Calculated properties

* SnRbGe2As3 [Pnma], temperature: 300: derived from AMSET without the carriers' screening of phonons (r2SCAN's bands fitted to HSE06's, with spin-orbit coupling), and from the phonons' Boltzmann equation (r2SCAN) p-type zT_max at 300 K using the computed κ_lat 0.09
* MgAl2S4 [Fd-3m]: GW (G₀W₀@r2SCAN) computed E_gap 4.2 eV; vs observed: MgAl2S4 (Pnma): optical gap = 4.33 eV (at 13 K, by optical absorption, on a single crystal)
* Al2SnTe [I-42d], temperature: 300: Boltzmann equation in r2SCAN isotropic average of the lattice thermal conductivity at 300 K at the r2SCAN level 18.0 W/mK, smallest eigenvalue of the κL tensor at 300 K (r2SCAN-BTE) 16.42 W/mK, κph anisotropy ratio (max/min, 300 K, r2SCAN-BTE) 1.14, ⟨Γ/ω⟩ (phonon BTE, r2SCAN, 300 K) 0.70 %, off-diagonal fraction κOD/κL at 300 K (BTE, r2SCAN) 0.88 %
* W6B2Se6S9 [P31m]: TASK computed E_gap 1.4 eV
* Mn2SrBaO6 [Fm-3m]: r2SCAN+U, with HSE06's ε∞ highest Γ-point phonon frequency including LO–TO splitting 730 cm⁻¹, maximum refractive index n over all polarization directions 2.82
* AlSb [Pa-3]: r2SCAN+rVV10 average volume per atom 27 Å³/atom; vs observed: AlSb (F-43m): volume = 28.86 Å³/atom (diffraction)
* Ga3Tb [P6_3/mmc], (10-10) slab: r²SCAN surface energy per unit area 1.0 J m⁻²
* Sn2Y2O5S2 [I4/mmm]: r2SCAN+rVV10 magnetization M 0.0 μ_B/atom
* V3Li5O8 [C2/m]: r2SCAN+U modulus of elasticity in shear 78 GPa, modulus of elasticity 192 GPa
* Ga6Er [P4/nbm], (211) slab: r²SCAN (remark: perhaps lowered by a distortion) surface energy per unit area 0.8 J m⁻²
* Ti10Co2CN4I3 [P-4m2]: r²SCAN (remark: the magnetic order is undecided) maximum local moment m_max 1.65 Bohr magnetons, μ_0M_s 0.07 T, Fermi-level spin polarization magnitude 5 %, energy of the lowest non-ferromagnetic order relative to the ferromagnetic state 0.0 meV per magnetic atom
* Ga2MgGeN4 [I-4], (102) slab: r²SCAN surface energy per unit area 2.0 J m⁻²
* orthorhombic Ni3Sb: GGA-PBEsol average volume per atom 12 Å³/atom; vs observed: volume = 13.02 Å³/atom (diffraction)
* Nb4MgLi2O8 [P2/m]: r²SCAN ΔHf -2.6 eV atom⁻¹
* Sr6Ni5O15 [R-3]: r2SCAN+U (remark: the magnetic order is undecided) magnetization M 0.1 μ_B/atom
* CuP2 [P2_1/c]: HSE06 computed lowest direct bandgap 1.55 eV
* Y2Sr3O6 [P-3m1]: r2SCAN+rVV10 average volume per atom 15 Å³/atom
* AlNa4K2O3 [P-1]: r²SCAN modulus of elasticity in shear 5 GPa, modulus of elasticity 11 GPa
* Cu2MgTiO4 [C2/m]: r2SCAN+U, of the electrons alone, at long wavelengths optical anisotropy Δn 0.178, n 2.396
* Rb4Ba3BiC4O12SeF3 [Pmm2]: rev-vdW-DF2 computed E_gap 1.0 eV
* Ni4NbP16 [C2/c]: r2SCAN+rVV10 bulk modulus B 136 GPa
* ZnHgCuAgBr6 [C2]: r2SCAN+rVV10 average volume per atom 27 Å³/atom
* BiNa3Se3 [I-43m]: r2SCAN+rVV10 magnetization M 0.0 μ_B/atom
* Sc8N7 [Fm-3m]: r²SCAN spectral width of the hyperbolic region 0.00 eV, metric chroma (C*) 11, L* colour parameter 55, CIELAB red–green component -9, CIE b* -5, minimum plasma energy over polarizations 2.86 eV
* HfSrS2 [P6_3/mmc]: r²SCAN average volume per atom 21 Å³/atom
* Na2SbAsSe4 [P1]: r2SCAN+rVV10 crystallographic density Dx 4.37 g/cm³, decomposition energy (negative if stable) 9 meV per atom, energy of cohesion 3.05 eV atom⁻¹
* TlMg2SbO6 [R3]: r2SCAN+rVV10 modulus of elasticity in shear 70 GPa, modulus of elasticity 181 GPa
* TaAu3Te4 [P-43m], temperature: 300: Boltzmann equation in r2SCAN+rVV10 κl,avg (300 K, phonon BTE, r2SCAN) 1.81 W/mK, smallest eigenvalue of the κL tensor at 300 K (r2SCAN-BTE) 1.81 W/mK, κph anisotropy ratio (max/min, 300 K, r2SCAN-BTE) 1.00, ⟨Γ/ω⟩ (phonon BTE, r2SCAN, 300 K) 3.00 %, off-diagonal fraction κOD/κL at 300 K (BTE, r2SCAN) 3.00 %
* Pd2BaO4 [I4_1/a]: r²SCAN average volume per atom 15 Å³/atom
* Fe2O3 [Cmc21], element: Fe: harmonic phonons (r2SCAN+U, with PBEsol+U's Born charges) RMS displacement of Fe along one axis at 0 K (r2SCAN+U) 0.0427 Å, RMS displacement of Fe along one axis at 298 K (r2SCAN+U) 0.095 Å
* Bi6LaSr7Br2 [Fm-3m]: r2SCAN+rVV10 minimum plasma energy over polarizations 2.26 eV, ωp,mid/ωp,max (principal values) 1, solar absorptance αs (flat surface) 67 %, T_vis (daylight, 200 nm thick film) 4 %, −ε′/ε″ (555 nm) 0.00, 555 nm reflectivity 19 %
* GaCsP2 [P2_1], temperature: 300: derived from AMSET without the carriers' screening of phonons (r2SCAN's bands fitted to HSE06's, with spin-orbit coupling), and from the phonons' Boltzmann equation (r2SCAN) ZT_max (p-type, T = 900 K, κph scaled from 300 K) 1.42